Calculated properties

rhombohedral GaIn3Se6 (R3) by DFT-PBE → density 5.757 g/cm³, mean distance to the nearest neighbour 2.668 Å, lattice constant a 6.909 Å, lattice constant c 18.59 Å, mean distance from Se to its 4 nearest neighbours 2.766 Å; vs expt.: Ga0.5In1.5Se3 (alloy, β-In2Se3 type): density 5.42 g/cm³ (X-ray density)
tetragonal AlNaSi (P4/nmm), substitutional gallium on the aluminum site, (001)-oriented, in-plane biaxial strain of +0.75%, 1 of 8 sites doped by MS2 → density of states within about 0.4 eV of the Fermi level 0.127 states/eV per atom
ScPb2TaO6 (Amm2) by DFT-PBEsol → lattice constant a 8.092 Å, lattice constant b 5.757 Å, lattice constant c 5.829 Å
trigonal SSe7TiZr3 (P3m1), substitutional antimony on the selenium site (site 5 of 7), 1 of 21 replaced by PBE+D3(BJ) → density of states within about 0.4 eV of the Fermi level 0.329 states/eV per atom
MgZnO2 (R3m), (11-20) surface, 6.5 Å film by DFT-PBE → calculated band gap 2.04 eV; vs expt.: Mg0.5Zn0.5O (alloy): band gap 4.5 eV (film, metastable solid solution)
trigonal Mo4S3Se2Te3 (P3m1) by r²SCAN+rVV10 → calculated gap between filled and empty levels 0.000 eV
SnSi2CGe2 (P3m1), neutral Ge-on-C antisite, 24-atom cell by DFT-PBEsol (remark: doubtful: the result may have an error that comes from the set-up or the analysis) → mean outward shift of the defect site's first shell of neighbours 0.447 Å
hexagonal HfRe2 (P6_3/mmc), (10-10) facet, slab thickness = 9.0 Å by DFT-PBEsol → work function 4.10 eV
monoclinic SSn2Te (Cm), (010) facet, slab thickness = 6.4 Å by DFT-PBEsol → electron affinity 4.16 eV
rhombohedral ClLi4N (R-3m), (11-20) facet, slab thickness = 3.6 Å by DFT-PBEsol → electron affinity 1.90 eV
CoAuSi2 (Pmn21), (100) surface, 7.0 Å film by r²SCAN+rVV10 → work function 4.88 eV
rhombohedral BiNaO3 (R-3c) by DFT-PBEsol → volume 13.3 Å³/atom; vs expt.: BiNaO3 (R-3): volume 14.30 Å³/atom (diffraction)
HfTaCN (P1), Bi substituting for Hf (site 2 of 3), 1 in 6 by DFT-PBE → density of states within about 0.4 eV of the Fermi level 0.281 states/eV per atom
trigonal Pd2Si (P31m), substitutional zinc on the silicon site (site 2 of 2), 1 of 9 replaced by r²SCAN+rVV10 → density of states within about 0.4 eV of the Fermi level 0.285 states/eV per atom
O2Ti, (001) surface slab, approximately 14 Å thick by DFT-HSE06 → calculated smallest direct gap 4.233 eV
Bi2GeSb2SnTe8, two-dimensional (2D) nanosheet by DFT-PBE (remark: doubtful) → electron affinity 4.27 eV
monoclinic Ge2Sc2SeTe4 (Cm) by DFT-r2SCAN → energy of formation -0.83 eV/atom
ZrSiO4 (I41/amd), (110) surface, 4.7 Å film by RPBE → calculated band gap 3.83 eV; vs expt.: bulk ZrSiO4 (I41/amd): band gap 7.1 eV (estimate from synchrotron-excited luminescence spectra)
h-NSc (P6_3/mmc), (11-20) facet, slab thickness = 5.5 Å by DFT-PBEsol → mean distance to the nearest neighbour 2.055 Å, distance between the film's outermost nuclei 3.595 Å, shortest distance between two atoms 2.031 Å
monoclinic GeMoSi5W2 (Cm) by DFT-r2SCAN → volume 13.7 Å³/atom
orthorhombic O4SiSn (Pmn2_1) by HSE06@PBE → calculated band gap 3.52 eV
vacancy-ordered double perovskite Cs2WCl6 (Fm-3m), Se substituting for Cl, 1 in 24 by DFT-PBEsol → lattice constant a 10.16 Å, mean distance from the doped site to its nearest neighbour 2.295 Å, change in volume per atom 0.767 %
zinc-blende CSn, (110) facet, 10.7 Å slab, dangling bonds saturated with H by WC → ionization energy 4.41 eV
Si2CGe (P3m1), (11-20) surface, 3.4 Å film by DFT-PBEsol → work function 4.53 eV
monoclinic Ge5Si3Sn2 (Cm) by DFT-PBE → density of states within about 0.4 eV of the Fermi level 0.087 states/eV per atom
TiSi3O8 (Immm) by PBEsol+U → calculated widest gap near the Fermi level 2.428 eV, calculated gap between filled and empty levels 2.428 eV
triclinic GeO8Si2Sn (P1) by DFT-PBEsol → mean electron mass 0.59 m_e
romarchite (OSn), -0.75% biaxial strain in the (001) plane by r²SCAN+D3(BJ)-ATM → density of states within about 0.4 eV of the Fermi level 0.027 states/eV per atom
monoclinic Si4TiZr (P2/c), (001) facet, slab thickness = 8.5 Å by DFT-r2SCAN → mean distance to the nearest neighbour 2.511 Å, distance between the film's outermost nuclei 7.838 Å, shortest distance between two atoms 2.417 Å
tetragonal Co6NbTi (P4/mmm), substitutional tantalum on the niobium site, 1 of 4 replaced by DFT-PBEsol → density of states within about 0.4 eV of the Fermi level 1.272 states/eV per atom
LiNbO3-type MnO3Ti by DFT-PBEsol → lattice constant a 5.104 Å, lattice constant c 13.82 Å; vs expt.: a = 5.205, c = 13.7 Å
orthorhombic In2NP (Pmc2_1), (110) facet, slab thickness = 6.6 Å by WC → ionization energy 5.17 eV